{"formula": "Sb4S3Se3", "sg": "P21/m", "case": "+1% biaxial strain in the (001) plane", "xc": "PBE+D3(BJ)", "atomic volume [Å^3/atom]": 25.2}
{"formula": "Nb3TaN4", "sg": "Pm-3m, cubic", "case": "fixed Nb3VN4 cell", "xc": "r²SCAN", "remark": "doubtful", "electronic DOS in a window of about ±0.2 eV centered on the Fermi energy [states/eV per atom]": 0.390}
{"formula": "BiScSTe2", "case": "sheet", "xc": "r²SCAN", "remark": "doubtful", "VBM depth below vacuum [eV]": 6.23}
{"formula": "GeS", "sg": "F-43m", "case": "at 2 GPa", "xc": "GGA-PBEsol", "atomic volume [Å^3/atom]": 25.6, "measured": "GeS (Pnma) at ambient pressure: volume = 20.54 Å³/atom (diffraction)"}
{"formula": "SnSiO4", "sg": "P21/c, monoclinic", "xc": "GGA-PBEsol", "atomic volume [Å^3/atom]": 9.8}
{"formula": "TmNiP", "sg": "F-43m, cubic", "xc": "GGA-PBEsol", "formation energy per atom [eV per atom]": -0.79}
{"formula": "PbTiO2S", "sg": "P4/mmm, tetragonal", "xc": "MACE-MPA-0+D3(BJ) (machine-learned potential)", "lowest optical-branch frequency at the BZ center (negative for an imaginary mode) [cm⁻¹]": -270.0}
{"formula": "MgSnO2", "sg": "P4/nmm, tetragonal", "xc": "r²SCAN", "crystallographic density D_x [g cm⁻³]": 4.870, "mean NN distance [angstrom]": 2.048, "lattice parameter a [angstrom]": 3.869, "cell length c [angstrom]": 7.971}